Computed values

We ran r2SCAN on PtPdNiSi₃ (Pm) and found that its volume per atom is 13 A^3/atom. When SnCd₃SeTe₃ (R3m) is calculated with PET-OMAD-S (machine-learned potential), the volume per atom is 35 A^3/atom. We ran SevenNet-0 (machine-learned potential) on Sr3TeS6 (C2/m) and found that its volume per atom is 27 A^3/atom. We ran GAM on BiAgSeTe (R-3m) and found that its computed direct band gap is 0.709 eV. When plutonium dodecaboride (Fm3̄m) (+3% uniaxial strain along [001], other dimensions held) is calculated with PBEsol, the net spin moment is 0.3 μB/atom. When ZnGa2SiO6 (P-6m2) (at 4 GPa) is calculated with r²SCAN+D3(BJ), the volume per atom is 10 A^3/atom. As measured, ZrTe5 (Cmcm) has a band gap of 0.01 eV (orthorhombic Cmcm, single crystal, 2 K, magneto-optical transmission). We ran vdW-DF-C09 on ZrTe5 (Cmcm) and found that its computed Eg is 0.0 eV. When Sc₂Al₃BN₆ (R3) is calculated with PBEsol, the electron effective mass is 2.21 mₑ.